Calculated properties

monoclinic Mn3Cd2O8 (#12)
functional: G₀W₀@r2SCAN
least direct gap within one spin by G0W0 from r2SCAN: 3.02 eV
splitting of the conduction edge between the spins by G0W0 from r2SCAN: 0.04 eV
band gap by G0W0 from r2SCAN: 2.85 eV
splitting of the valence edge between the spins by G0W0 from r2SCAN: 0.63 eV

tetragonal IrTh2N2 (#139)
functional: r2SCAN
largest atomic moment: 0.94 μB
magnetisation: 0.12 T
size of the spin polarisation at Fermi level: 98 %
lead of parallel spins over the best other order: 18 meV per magnetic atom

KNi3TeO8 (R-3)
functional: r2SCAN+U
energy of formation: -1.2 eV per atom

rhombohedral WPb3O6 (#146)
functional: vdW-DF-cx
net moment: 0.0 μB per atom

LuAgIn (P-62m)
functional: r2SCAN
energy above competing phases: -36 meV/atom

AgTaI6 (C2/c)
functional: r2SCAN+rVV10
volume: 38 Å³ per atom

ScTiFe4Si4 (Pmc21)
functional: r2SCAN
net moment: 0.0 μB per atom

tetragonal RuReCrP (#82)
functional: r2SCAN
density: 11.76 g/cm³
cohesive energy: 5.47 eV/atom
states at Fermi level: 0.577 per eV per atom

hexagonal V3RbSb5 (#191)
functional: r2SCAN+rVV10
largest atomic moment: 1.17 μB
size of the spin polarisation at Fermi level: 34 %

double perovskite TaAlSr2O6
functional: r2SCAN, from the elastic constants
longitudinal sound speed of a polycrystal: 7.18 km/s
shear sound speed of a polycrystal: 4.21 km/s
Debye temperature from the elastic constants: 609 K

tetragonal Mg2BaAs2 (#139)
functional: HSE06
computed band gap: 1.1 eV

tetragonal Mn5V4Ta (#139)
functional: r2SCAN
bulk modulus: 91 GPa

RbAgHfF6 (Cc)
functional: r2SCAN
energy of formation: -3.2 eV per atom

CuSe2Cl (P21/c)
functional: r2SCAN+D4
energy of formation: -0.4 eV per atom

β-Pd3Mg (#221)
functional: PBE
computed band gap: 0.0 eV

monoclinic CaNH (#11)
functional: PBE
energy of formation: -0.8 eV per atom

orthorhombic CrMnO4 (#65)
functional: r2SCAN+U
remark: the magnetic order is undecided
net moment: 0.8 μB per atom
lab value: Mn0.5Cr0.5O2 (alloy, orthorhombically distorted rutile, CaCl2 type, Pnnm): saturation moment per atom 0.107 μB

orthorhombic Ti3O (#71)
functional: PBEsol
volume: 13 Å³ per atom
lab value: Ti3O (P-31c): volume 13.72 Å³/atom (diffraction)

tetragonal Bi2Pd2Pr (#129)
functional: r2SCAN
volume: 25 Å³ per atom

ThIr3Si2 (Imma)
functional: r2SCAN
net moment: 0.0 μB per atom

triclinic LiB4F13 (#1)
functional: HSE06
computed least direct gap: 10.66 eV

FeSc2O4(OH) (Cc)
functional: r2SCAN
density: 3.64 g/cm³
energy above competing phases: 82 meV/atom
cohesive energy: 5.96 eV/atom

orthorhombic Zn2MgS3 (#36)
functional: r2SCAN
density: 3.38 g/cm³
energy above competing phases: 17 meV/atom
cohesive energy: 3.45 eV/atom

hexagonal Ni3CsSe4 (#191)
functional: r2SCAN
energy of formation: -0.6 eV per atom